Simulation summary

Compound; Space group; System; Functional; Result; measured
Li2FeAuO4; P2/m; -; r2SCAN+U; bulk modulus K 96 GPa; -
(As2)(S6)2(As4O6)2; R-3m; (01-15) facet; r2SCAN+rVV10; ionization energy 6.17 eV; -
orthorhombic YFeO3; Pnma; -; r2SCAN+U; computed direct gap E_g^dir 2.69 eV; band gap 2.6 eV (n-type electrode)
ordered Na0.5Li0.5C6; Pmmm; -; DFT (r2SCAN); mean atomic volume 9.6 Å³/atom; -
ScSb (scandium antimonide); F-43m; -; HSE06+D3; ΔE_f -0.48 eV per atom; ScSb (Fm-3m): formation enthalpy -224 kJ/mol (298 K, direct synthesis calorimetry)
NaPbMgInSe4; Imma; (1 1 0) facet; DFT (r2SCAN); ionization energy 4.98 eV; -
Mg3BeSe4; I-42m; temperature: 300; r2SCAN+rVV10; "r2SCAN BTE lattice thermal conductivity along c at 300 K 16.52 W/mK; isotope effect P = κ_pure/κ_nat − 1 on the lattice thermal conductivity at 300 K in vdW-corrected r2SCAN 8.7 %"; -
RuIr3GaGe3; R3; -; Meep, on r2SCAN+rVV10; "photomask dense-line image contrast 97.0 %; mask ΔBF between two pitches 5.7 nm"; -
ThGe4S6; P-1; -; HSE06, on the structure from r2SCAN+rVV10; ε_∞ (HSE06) 7.78; -
Cu2GeSb; P-6m2; -; isotropic Eliashberg theory in r2SCAN; superconducting transition temperature from isotropic Eliashberg theory 1.5 K; -
CsAuAl2Te4; C2/c; -; DFT (r2SCAN); ΔE_f -0.64 eV per atom; -
LiZr3Co3SnBi2; P3m1; -; hybrid DFT (HSE06); computed direct gap E_g^dir 1.52 eV; -